GGA-PBEsol predicts that ordered In0.5Ga0.5N [R-3m] (-3% equibiaxial strain in (0001)) has an elastic modulus C33 of 481.4 GPa, an elastic modulus C44 of 118.3 GPa, an energy relative to the unstrained structure of 30.32 meV/atom, a ⟨σ_∥⟩ (tension positive) of -15.42 GPa, a polycrystalline Poisson's ratio ν (Hill average) of 0.272 and an aggregate compressional wave velocity V_P of 7.085 km/s. GGA-PBE gives AlB2P3 [I-4m2] an elastic modulus C33 of 262.7 GPa, an elastic modulus C44 of 104.3 GPa, a polycrystalline Poisson's ratio ν (Hill average) of 0.195, a H_V (empirical estimate) of 14.38 GPa, an aggregate compressional wave velocity V_P of 9.646 km/s and a S-wave velocity of the polycrystalline material of 5.936 km/s. GGA-PBEsol predicts that ordered Mg0.5Zn0.5O [R3m] has an elastic modulus C33 of 221.9 GPa, an elastic modulus C44 of 35.64 GPa, a polycrystalline Poisson's ratio ν (Hill average) of 0.357, an aggregate compressional wave velocity V_P of 6.648 km/s, a S-wave velocity of the polycrystalline material of 3.134 km/s and a Θ_D (elastic) of 460.9 K. GGA-PBEsol gives RhPtNiAl3 [P4mm] an elastic modulus C33 of 224.9 GPa, an elastic modulus C44 of 111.1 GPa, a free-carrier plasma energy averaged over all directions of 5.406 eV, a Drude plasma frequency for light polarized in the basal plane of 5.417 eV, a ħω_p,c of 5.385 eV and an orientation-averaged ρλ product of 12.27 10⁻¹⁶ Ω m². GGA-PBEsol gives Hf4CN2 [I4/mmm] an elastic modulus C33 of 394.6 GPa, an elastic modulus C44 of 130.8 GPa, a polycrystalline Poisson's ratio ν (Hill average) of 0.269, an aggregate compressional wave velocity V_P of 5.412 km/s, a S-wave velocity of the polycrystalline material of 3.043 km/s and a Θ_D (elastic) of 425.3 K. r²SCAN predicts that ordered Sc0.5In0.5N [P4/mmm] has an elastic modulus C33 of 316.0 GPa, an elastic modulus C44 of 140.6 GPa, a polycrystalline Poisson's ratio ν (Hill average) of 0.236, an aggregate compressional wave velocity V_P of 7.548 km/s, a S-wave velocity of the polycrystalline material of 4.434 km/s and a Θ_D (elastic) of 637.1 K. GGA-PBEsol gives ordered Ga0.5In0.5P [P3m1] an elastic modulus C33 of 159.2 GPa, an elastic modulus C44 of 32.52 GPa, a polycrystalline Poisson's ratio ν (Hill average) of 0.271, a H_V (empirical estimate) of 5.945 GPa, an aggregate compressional wave velocity V_P of 5.274 km/s and a S-wave velocity of the polycrystalline material of 2.954 km/s. GGA-PBEsol gives cesium hexafluoroniobate(V) [R-3] an elastic modulus C33 of 26.13 GPa, an elastic modulus C44 of 3.73 GPa, a polycrystalline Poisson's ratio ν (Hill average) of 0.226, an aggregate compressional wave velocity V_P of 2.229 km/s, a S-wave velocity of the polycrystalline material of 1.327 km/s and a Θ_D (elastic) of 166.1 K. GGA-PBEsol predicts that lanthanum yttriate [P-6m2] has an elastic modulus C33 of 326.4 GPa, an elastic modulus C44 of 29.59 GPa, a polycrystalline Poisson's ratio ν (Hill average) of 0.343, an aggregate compressional wave velocity V_P of 5.879 km/s, a S-wave velocity of the polycrystalline material of 2.873 km/s and a Θ_D (elastic) of 352.4 K. GGA-PBEsol predicts that Al4P3Sb [R3m] has an elastic modulus C33 of 148.5 GPa, an elastic modulus C44 of 33.42 GPa, a polycrystalline Poisson's ratio ν (Hill average) of 0.285, a H_V (empirical estimate) of 5.637 GPa, an aggregate compressional wave velocity V_P of 6.447 km/s and a S-wave velocity of the polycrystalline material of 3.537 km/s. GGA-PBEsol predicts that AlBNAs [R3m] has an elastic modulus C33 of 351.1 GPa, an elastic modulus C44 of 71.38 GPa, a polycrystalline Poisson's ratio ν (Hill average) of 0.222, an aggregate compressional wave velocity V_P of 8.268 km/s, a S-wave velocity of the polycrystalline material of 4.942 km/s and a Θ_D (elastic) of 704.5 K. GGA-PBEsol predicts that Be [P63/mmc] (at 6 GPa) has an elastic modulus C33 of 425.9 GPa, an elastic modulus C44 of 177.8 GPa, a polycrystalline Poisson's ratio ν (Hill average) of 0.073, an aggregate compressional wave velocity V_P of 13.68 km/s, a S-wave velocity of the polycrystalline material of 9.284 km/s and a Θ_D (elastic) of 1539 K. In the lab, Be (P63/mmc) at ambient pressure shows a Poisson's ratio of 0.05 (293 K), a longitudinal speed of sound of 12900 m/s (typical value), a transverse speed of sound of 8.88 km/s (polycrystal, 295 K) and a Debye temperature of 980 K (calorimetric, heat capacity fit). In the lab, Be (hcp, P63/mmc) at ambient pressure shows a C33 of 336.4 GPa (single crystal, 298 K) and a C44 of 154.9 GPa (single crystal, 298 K, adiabatic). GGA-PBEsol predicts that ordered Sn0.5Ge0.5Se2 [I-4] has an elastic modulus C33 of 32.70 GPa, an elastic modulus C44 of 17.09 GPa, a polycrystalline Poisson's ratio ν (Hill average) of 0.254, an aggregate compressional wave velocity V_P of 2.382 km/s, a S-wave velocity of the polycrystalline material of 1.368 km/s and a Θ_D (elastic) of 148.0 K. GGA-PBEsol gives HfZr2AlN4 [I-4m2] an elastic modulus C33 of 578.3 GPa, an elastic modulus C44 of 146.7 GPa, a polycrystalline Poisson's ratio ν (Hill average) of 0.230, an aggregate compressional wave velocity V_P of 7.692 km/s, a S-wave velocity of the polycrystalline material of 4.555 km/s and a Θ_D (elastic) of 674.4 K. GGA-PBEsol gives ordered Si0.5Ge0.5 [R-3m] an elastic modulus C33 of 172.4 GPa, an elastic modulus C44 of 50.58 GPa, a polycrystalline Poisson's ratio ν (Hill average) of 0.218, a H_V (empirical estimate) of 8.514 GPa, an aggregate compressional wave velocity V_P of 6.317 km/s and a S-wave velocity of the polycrystalline material of 3.792 km/s. GGA-PBEsol gives TlYTe2 [R-3m] an elastic modulus C33 of 59.69 GPa, an elastic modulus C44 of 31.35 GPa, a polycrystalline Poisson's ratio ν (Hill average) of 0.248, an aggregate compressional wave velocity V_P of 3.058 km/s, a S-wave velocity of the polycrystalline material of 1.770 km/s and a Θ_D (elastic) of 182.5 K.